PBEsol run on SrZn2P2 in P-3m1, +3% shear strain between [11-20] and [0001] finished: average distance from each atom to its closest neighbor = 2.540 Å, shortest P–X distance (X in the first shell) = 2.423 Å, first-shell P bond distance (max.) = 2.500 Å
PBEsol run on MoCr2CN2 in No. 38, P = 2 GPa finished: D(E_F) = 0.570 states/eV per atom
vdW-DF-C09 run on tantalum niobium carbide (TaNbC2) in No. 187 finished: density of electronic states g(E) within roughly 0.2 eV on either side of the Fermi level = 0.453 states/eV per atom, mean carrier speed at the Fermi energy = 6.005 10⁵ m/s
optB88-vdW run on Pd2GeSi in No. 11 (remark: doubtful: it includes the strain energy of another functional's geometry) finished: ΔE_f = -0.43 eV atom⁻¹
r²SCAN run on NaTaSO2 in P4/mmm finished: ΔE_f = -2.29 eV atom⁻¹
PET-OMat-S (machine-learned potential) run on Ga2EuS2Se2 in No. 6, (001)-plane biaxial strain: +1.5% finished: mean atomic volume = 26.0 Å^3/atom
CHGNet 0.3.0 (machine-learned potential) run on niobium chromium nitride (Nb3CrN4) in No. 44, (010)-plane biaxial strain: -0.5% finished: mean atomic volume = 10.4 Å^3/atom
PBE run on Ni3PtGeSi3 in No. 6, +1.6% (001) biaxial strain, out-of-plane dimension fixed finished: density of electronic states g(E) within roughly 0.2 eV on either side of the Fermi level = 0.327 states/eV per atom, E_strained − E_unstrained = 7.336 meV/atom, average in-plane normal stress (+ tensile, − compressive) = 5.472 GPa
PET-OMAD-S+D3(BJ) (machine-learned potential) run on In2O3 in C2/m finished: mean atomic volume = 13.0 Å^3/atom [experimental value: In2O3 (R-3c): volume 12.61 Å³/atom (diffraction)]
rev-vdW-DF2 run on VBaO2S in No. 25, +0.75% strain applied along the [010] axis finished: calculated energy gap = 0.00 eV
PET-OMat-S (machine-learned potential) run on barium niobium tin oxide (Ba2NbSnO6) in No. 123, (110)-plane biaxial strain: -0.8% finished: mean atomic volume = 14.7 Å^3/atom
GFN1-xTB (tight binding) run on zinc-blende InAs in F-43m, +1% biaxial strain in the (110) plane finished: mean atomic volume = 28.4 Å^3/atom [experimental value: unstrained InAs (F-43m): volume 27.79 Å³/atom (diffraction)]
PBE run on indium(II) selenide (InSe), 2D slab, biaxial strain ε_∥ = -1% (remark: without LO-TO splitting) finished: top zone-centre optical mode = 220 cm⁻¹
LDA run on indium gallium aluminum phosphide (InGaAl2P4) in No. 156 (remark: without LO-TO splitting) finished: top zone-centre optical mode = 450 cm⁻¹
MACE-MPA-0 (machine-learned potential) run on breithauptite (NiSb) in P63/mmc, -2% uniaxial strain along [0001] finished: mean atomic volume = 17.6 Å^3/atom [experimental value: unstrained NiSb (P63/mmc): volume 17.22 Å³/atom (diffraction)]
r²SCAN run on niobium monoarsenide (NbAs) in No. 187 finished: bulk modulus B_0 = 168 GPa [experimental value: NbAs (tetragonal, I41md): bulk modulus 180 GPa (high-pressure XRD)]
PBE run on intermetallic Li2AuBi in No. 225 finished: density of electronic states g(E) within roughly 0.2 eV on either side of the Fermi level = 0.332 states/eV per atom, mean carrier speed at the Fermi energy = 9.950 10⁵ m/s
PBE run on Y2ScBN4 in I4/mmm finished: c44 = 78.57 GPa
rev-vdW-DF2 run on intermetallic TaSn in No. 194 (remark: without LO-TO splitting) finished: top zone-centre optical mode = 223 cm⁻¹
LDA run on Ti4CoNi3Si4 in Pm, +1% biaxial strain in the (001) plane finished: calculated energy gap = 0.00 eV
PBEsol run on scandium silver titanium nitride (Sc2AgTiN4) in No. 187 finished: density of electronic states g(E) within roughly 0.2 eV on either side of the Fermi level = 0.196 states/eV per atom
PBE run on chromium aluminum boride (CrAlB3) in No. 8, (001)-plane biaxial strain: -3% finished: mean atomic volume = 8.7 Å^3/atom
PBEsol run on Zn2SeTe in No. 156 (remark: without LO-TO splitting) finished: top zone-centre optical mode = 212 cm⁻¹
LDA run on beta-BiI in C2/m, +2% uniaxial strain along [100] finished: E_strained − E_unstrained = 0.699 meV/atom, uniaxial normal stress (compression negative) = 0.286 GPa
PBE run on Sr2TiSnO6 in P4/m finished: hole eff. mass (directional harmonic avg.) = 1.143 mₑ
rev-vdW-DF2 run on manganese dichloride (MnCl2) in No. 12, +4.5% shear deformation between [010] and [100] finished: net spin moment = 0.00 μ_B/atom
PBE run on magnesium zinc selenide (MgZnSe2) in No. 156, +0.5% strain applied along the [1-100] axis finished: static dielectric constant = 9.1
PBEsol run on TaNbS8 in P422, +2.4% shear strain between [100] and [001] finished: density of electronic states g(E) within roughly 0.2 eV on either side of the Fermi level = 0.246 states/eV per atom, E_strained − E_unstrained = 1.377 meV/atom, shearing stress (τ) = 1.014 GPa
rev-vdW-DF2 run on MgGeO2 in No. 36 finished: a-axis lattice constant = 4.291 Å, b lattice parameter = 4.511 Å, c = 9.954 Å, ρ = 4.444 g/cm3, average distance from each atom to its closest neighbor = 1.943 Å, shortest Ge–X distance (X in the first shell) = 1.906 Å
PET-OMat-S (machine-learned potential) run on Sn4GeSi3 in No. 160, (0001)-plane biaxial strain: -1% finished: E_strained − E_unstrained = 1.149 meV/atom, average in-plane normal stress (+ tensile, − compressive) = -0.638 GPa
PBE run on Ni2Ge in Pnma, +0.5% biaxial strain in the (100) plane finished: density of electronic states g(E) within roughly 0.4 eV on either side of the Fermi level = 0.503 states/eV per atom, E_strained − E_unstrained = 0.347 meV/atom, average in-plane normal stress (+ tensile, − compressive) = 1.098 GPa
MACE-MPA-0 (machine-learned potential) run on intermetallic SrZn13 in No. 226, -3% (001) biaxial strain, out-of-plane dimension fixed finished: E_strained − E_unstrained = 16.73 meV/atom, average in-plane normal stress (+ tensile, − compressive) = -5.925 GPa